{"compound": "rock-salt CaS", "measured": "smallest direct gap 5.3 eV", "method": "GW (G₀W₀@LDA)", "theoretical direct gap Eg,dir [eV]": 5.004}
{"compound": "ScAlN₂", "space_group": "R3m", "system": "uniaxial strain ∥ [1-100]: +1%, transverse dimensions constant", "method": "SevenNet-0+D3(BJ) (machine-learned potential)", "strain energy [meV per atom]": 1.031, "longitudinal stress in uniaxial tension (+) or compression (−) [GPa]": 2.651}
{"compound": "HfAu₂Ga", "space_group": "Fm-3m", "method": "LDA", "ΔHf [eV atom⁻¹]": -0.46}
{"compound": "ScInN2", "space_group": "R-3m", "method": "MACE-MPA-0 (machine-learned potential)", "minimum optical phonon frequency ω_min at the Γ point (imaginary modes negative) [cm-1]": 93.16}
{"compound": "Ir", "system": "at 4 GPa", "measured": "Ir (A1 (fcc), Fm-3m) at ambient pressure: shear modulus 208.88 GPa; Ir (Fm-3m) at ambient pressure: Young's modulus 524 GPa (bulk value), C12 242 GPa (single crystal, 300 K), C44 270 GPa (0 K); Ir (fcc, Fm-3m) at ambient pressure: C11 600 GPa (single crystal, 298 K), Poisson's ratio 0.26 (298 K, annealed)", "method": "PET-OMAD-S (machine-learned potential)", "arithmetic mean of the Voigt and Reuss shear moduli [GPa]": 270.1, "VRH-averaged elastic modulus E [GPa]": 664.2, "C11 [GPa]": 707.5, "C12 [GPa]": 260.3, "C44 [GPa]": 306.5, "Voigt-Reuss-Hill Poisson ratio ν_VRH": 0.230}
{"compound": "tetragonal PtS", "system": "-1.5% (001) biaxial strain", "measured": "unstrained PtS (P42/mmc): volume 18.36 Å³/atom (diffraction)", "method": "PBE", "average volume per atom [Å³ per atom]": 18.8}
{"compound": "hcp Zn", "system": "+1.2% (0001) biaxial strain", "method": "PBE", "bulk resistivity × MFP, c direction [10⁻¹⁶ Ω m²]": 6.863}
{"compound": "ZrTi₃N₄", "space_group": "P4/mmm", "method": "PBEsol", "DOS within ~0.2 eV of EF [states/eV per atom]": 0.406}
{"compound": "cubic CsCdBr₃", "measured": "volume 30.28 Å³/atom (diffraction)", "method": "r²SCAN", "average volume per atom [Å³ per atom]": 34.2}
{"compound": "KCuTe", "space_group": "P4/nmm", "measured": "KCuTe (P63/mmc): volume 28.57 Å³/atom (diffraction)", "method": "r2SCAN+D3(BJ)", "average volume per atom [Å³ per atom]": 26.2}
{"compound": "TaPt₂Al", "space_group": "P4/mmm", "method": "AM05", "ΔHf [eV atom⁻¹]": -0.80}
{"compound": "zinc-blende ZnS", "measured": "volume 19.09 Å³/atom (diffraction)", "method": "PBEsol", "average volume per atom [Å³ per atom]": 19.2}